First-principles data

When zinc-blende Sn0.5Ge0.5 is calculated with GGA-PBE, the unit-cell parameter a is 6.216 angstrom, the D_calc is 5.291 g/cc, the mean distance to the closest neighbouring atom is 2.692 angstrom and the average bond length from Sn to its 4 closest atoms is 2.692 angstrom.
We ran GGA-PBEsol on orthorhombic CuCoV (#44) and found that its unit-cell parameter a is 2.542 angstrom, its cell length b is 3.500 angstrom, its unit cell dimension c is 7.580 angstrom, its D_calc is 8.539 g/cc, its mean distance to the closest neighbouring atom is 2.475 angstrom and its min. internuclear distance is 2.470 angstrom.
When hexagonal IrCo3 (#194) is calculated with GGA-PBE, the unit-cell parameter a is 5.136 angstrom, the unit cell dimension c is 4.124 angstrom, the D_calc is 13.01 g/cc, the mean distance to the closest neighbouring atom is 2.524 angstrom and the min. internuclear distance is 2.513 angstrom.
When HfN (Fm-3m) is measured, a = 4.521 Å (rocksalt, diffraction). When rock-salt HfN is calculated with r²SCAN, the unit-cell parameter a is 4.511 angstrom.
As measured, V2Mn2O7 (C2/m) has a = 6.713, b = 8.725, c = 4.969 Å (beta, monoclinic, diffraction, on the paper's own axes). We ran GGA-PBEsol on monoclinic V2Mn2O7 (#12) and found that its unit-cell parameter a is 6.241 angstrom, its cell length b is 8.631 angstrom and its unit cell dimension c is 5.009 angstrom.
When a 2D sheet of BiSbSTe2 is calculated with GGA-PBEsol, the unit-cell parameter a is 4.166 angstrom and the distance between the outermost atomic planes is 6.904 angstrom.
We ran GGA-PBEsol on monoclinic AlGa2InO6 (#8) and found that its unit-cell parameter a is 12.41 angstrom, its cell length b is 3.095 angstrom and its unit cell dimension c is 5.918 angstrom.
When wurtzite MgO is calculated with r²SCAN, the unit-cell parameter a is 3.285 angstrom and the unit cell dimension c is 5.022 angstrom.
We ran GGA-PBE on Zn-site In (In_Zn) (site 3 of 3) in 6H-ZnS (1 of 18 replaced) and found that its unit-cell parameter a is 3.877 angstrom, its unit cell dimension c is 19.08 angstrom, its mean distance between the dopant and its 4 nearest neighbours is 2.608 angstrom and its atomic volume change ΔΩ/Ω0 is 2.669 %.
Experiment gives NbN (δ, cubic, B1 (rock-salt), Fm-3m) a density of 8.2 g/cm³ (directly measured density). When tetragonal NbN (#109) is calculated with r²SCAN, the unit-cell parameter a is 2.904 angstrom, the unit cell dimension c is 10.31 angstrom, the D_calc is 8.168 g/cc, the mean distance to the closest neighbouring atom is 2.219 angstrom and the average bond length from Nb to its 6 closest atoms is 2.234 angstrom.
When N-site S (S_N) (next to 3 Hf and 3 Nb) in trigonal CrNbHfN3 (#156) (1 of 12 replaced) is calculated with GGA-PBE (remark: doubtful: the cells may differ in a second way, such as a distortion that only some of them made, so their differences needn't come from the stated change), the unit-cell parameter a is 3.168 angstrom, the unit cell dimension c is 7.551 angstrom, the mean distance between the dopant and its 6 nearest neighbours is 2.463 angstrom and the atomic volume change ΔΩ/Ω0 is 3.162 %.
When tetragonal ordered Hf0.5Zr0.5O2 (#115) is calculated with GGA-PBE, the unit-cell parameter a is 3.608 angstrom and the unit cell dimension c is 5.267 angstrom.
When trigonal ordered Al0.5Ga0.5N (#156) is calculated with GGA-PBE, the unit-cell parameter a is 3.172 angstrom and the unit cell dimension c is 5.143 angstrom.
We ran GGA-PBE on Al-site Si (Si_Al) (site 2 of 5) in trigonal Al10WNb (#149) (1 of 30 replaced) and found that its unit-cell parameter a is 4.938 angstrom, its unit cell dimension c is 8.982 angstrom, its mean distance between the dopant and its 12 nearest neighbours is 2.800 angstrom and its atomic volume change ΔΩ/Ω0 is -0.538 %.
Measurements on SnCs2Cl6 (Fm-3m) find a = 10.372 Å (cubic vacancy-ordered perovskite, powder XRD). We ran r²SCAN on vacancy-ordered double perovskite SnCs2Cl6 (#225) and found that its unit-cell parameter a is 10.48 angstrom, its D_calc is 3.445 g/cc, its mean distance to the closest neighbouring atom is 2.733 angstrom and its min. internuclear distance is 2.455 angstrom.
Measurements on NiZr2 (I4/mcm) find a = 6.49, c = 5.252 Å and a density of 7.234 g/cm³ (single crystal, 293 K). We ran GGA-PBE on CuAl2-type NiZr2 and found that its unit-cell parameter a is 6.501 angstrom, its unit cell dimension c is 5.240 angstrom, its D_calc is 7.233 g/cc, its mean distance to the closest neighbouring atom is 2.715 angstrom and its min. internuclear distance is 2.620 angstrom.
When trigonal Ni2CoSi6 (#164) is calculated with GGA-PBE, the unit-cell parameter a is 3.820 angstrom and the unit cell dimension c is 9.333 angstrom.
We ran GGA-PBE on P-site C (C_P) in wurtzite AlP (#186) (1 of 18 replaced) and found that its unit-cell parameter a is 3.848 angstrom, its unit cell dimension c is 6.314 angstrom, its mean distance between the dopant and its 4 nearest neighbours is 2.009 angstrom and its atomic volume change ΔΩ/Ω0 is -2.962 %.
When Si substituting for Ga (site 2 of 3) in Ga3AsSb2 (Cmc21) (8.33% Si) is calculated with GGA-PBEsol, the unit-cell parameter a is 4.268 angstrom, the cell length b is 21.64 angstrom, the unit cell dimension c is 6.882 angstrom, the mean distance between the dopant and its 4 nearest neighbours is 2.561 angstrom and the atomic volume change ΔΩ/Ω0 is 0.119 %.
When InAlSb2 (P-4m2) is calculated with DFT-LDA, the unit-cell parameter a is 4.454 angstrom and the unit cell dimension c is 6.270 angstrom.
We ran DFT-LDA on Ge substituting for As (site 5 of 5) in Ga3Al3PAs5 (P3m1) (1 in 20) and found that its unit-cell parameter a is 3.952 angstrom, its unit cell dimension c is 19.43 angstrom, its mean distance between the dopant and its 4 nearest neighbours is 2.407 angstrom and its atomic volume change ΔΩ/Ω0 is 0.054 %.
We ran GGA-PBEsol on monoclinic NbTa2C3 (#12) and found that its unit-cell parameter a is 5.439 angstrom, its cell length b is 9.433 angstrom and its unit cell dimension c is 3.141 angstrom.
We ran GGA-PBE on orthorhombic SnTiO4 (#65) and found that its unit-cell parameter a is 6.693 angstrom, its cell length b is 6.717 angstrom, its unit cell dimension c is 3.093 angstrom, its D_calc is 5.507 g/cc, its mean distance to the closest neighbouring atom is 1.998 angstrom and its min. internuclear distance is 1.985 angstrom.
We ran r²SCAN on Br substituting for Cl in H4MnO2Cl2 (C2/m) (1 in 8) (remark: not the ground state) and found that its unit-cell parameter a is 7.415 angstrom, its cell length b is 8.688 angstrom, its unit cell dimension c is 3.707 angstrom, its mean distance between the dopant and its 2 nearest neighbours is 2.271 angstrom and its atomic volume change ΔΩ/Ω0 is 1.945 %.
We ran r²SCAN on Ga-site Zn (Zn_Ga) in hexagonal ordered In0.25Ga0.75N (#186) (1 of 12 replaced) and found that its unit-cell parameter a is 6.552 angstrom, its unit cell dimension c is 5.337 angstrom, its mean distance between the dopant and its 4 nearest neighbours is 2.016 angstrom and its atomic volume change ΔΩ/Ω0 is 0.283 %.
We ran r²SCAN on triclinic Al4W (#1) and found that its unit-cell parameter a is 5.198 angstrom, its cell length b is 5.238 angstrom and its unit cell dimension c is 9.219 angstrom.
We ran r²SCAN on Ge2Si3 (C2/m) and found that its unit-cell parameter a is 20.28 angstrom, its cell length b is 3.910 angstrom, its unit cell dimension c is 5.519 angstrom and its interaxial angle β in the conventional cell is 105.8 °.
When trigonal ordered Ge0.875Si0.125 (#156) is calculated with GGA-PBE, the unit-cell parameter a is 4.042 angstrom and the unit cell dimension c is 13.25 angstrom.
We ran GGA-PBEsol on F-site Cl (Cl_F) in rhombohedral Be2KBO3F2 (#155) (1 of 8 replaced) and found that its unit-cell parameter a is 4.433 angstrom, its unit cell dimension c is 19.74 angstrom, its average distance from the dopant atom to the nearest neighboring atom is 2.037 angstrom and its atomic volume change ΔΩ/Ω0 is 5.027 %.
When rhombohedral PdRuSi4 (#166) is calculated with GGA-PBE, the unit-cell parameter a is 4.035 angstrom, the unit cell dimension c is 20.04 angstrom, the D_calc is 5.640 g/cc, the mean distance to the closest neighbouring atom is 2.452 angstrom and the min. internuclear distance is 2.431 angstrom.
We ran DFT-LDA on a 2D sheet of ordered PtS0.5Te0.5 and found that its unit-cell parameter a is 3.723 angstrom and its distance between the outermost atomic planes is 3.841 angstrom.
When Se-site Cl (Cl_Se) in 1T-HfSe2 (#164) (1 of 18 replaced) is calculated with r2SCAN+D3(BJ), the unit-cell parameter a is 3.733 angstrom, the unit cell dimension c is 6.224 angstrom, the mean distance between the dopant and its 3 nearest neighbours is 2.693 angstrom and the atomic volume change ΔΩ/Ω0 is -0.750 %.